First-principles data

## hexagonal tungsten silicide
r2SCAN meta-GGA results
enthalpy of formation: -0.2 eV/atom
expt.: WSi2 (I4/mmm): formation enthalpy -91.8 kJ/mol

## NbTiO4 (I-4m2)
DFT (PBE) results
density of electronic states g(E) within roughly 0.2 eV on either side of the Fermi level: 0.589 states/eV per atom
spin polarisation near the Fermi level: 70.39 %
maximum site-projected spin moment: 0.351 μ_B

## ordered InP0.6As0.4 (Cm), Pb atom occupying an In lattice site (site 3 of 3), 1 in 15
r2SCAN meta-GGA results
energy of substitution: 1.5 eV

## CdTe (cadmium(II) telluride), (110)-oriented surface, 6.9 Å film
DFT (PBEsol) results
specific surface energy: 0.3 J/m2

## NbSiAs (100) surface (P4/nmm), 5.3 Å film
DFT (PBE) results
work function: 4.5 eV

## MgZn2O3 (C2/m), (100) surface, 4.5 Å film
PBE+D3(BJ) results
calculated energy gap: 0.0 eV
expt.: MgZn2O3 (alloy, P63mc): band gap 3.99 eV (film, optical transmission)

## Si2CGe (100) surface (Pmn2_1), 5.1 Å film
DFT (PBEsol) results
avg. NN distance rNN: 1.996 angstrom
film thickness measured between the outermost atomic centers: 4.669 angstrom
minimum interatomic distance: 1.820 angstrom

## GaAlIn2As3Sb (Pmm2)
PET-MAD-S 1.6 (machine-learned potential) results
bulk modulus B0: 57 GPa

## ZrGe2Si3N8 (Pm)
PW91 results
electron band mass: 0.53 m_0

## CuNiSi (110) surface (F-43m), 7.6 Å film
DFT (PBEsol) results
work function: 4.8 eV

## beta-Sn (I41/amd), (110) surface, 12.4 Å film
PW91 results
calculated energy gap: 0.0 eV
expt.: bulk Sn (I41/amd): band gap 0 eV (a metal, no gap)

## Sr2NBr (strontium nitride bromide) (R-3m), C atom occupying a N lattice site, 1 in 7
r2SCAN meta-GGA results
lattice parameter a: 3.971 angstrom
lattice constant c: 21.95 angstrom
mean dopant–neighbour distance over the 6 closest atoms: 2.725 angstrom
relative change in volume per atom: 1.504 %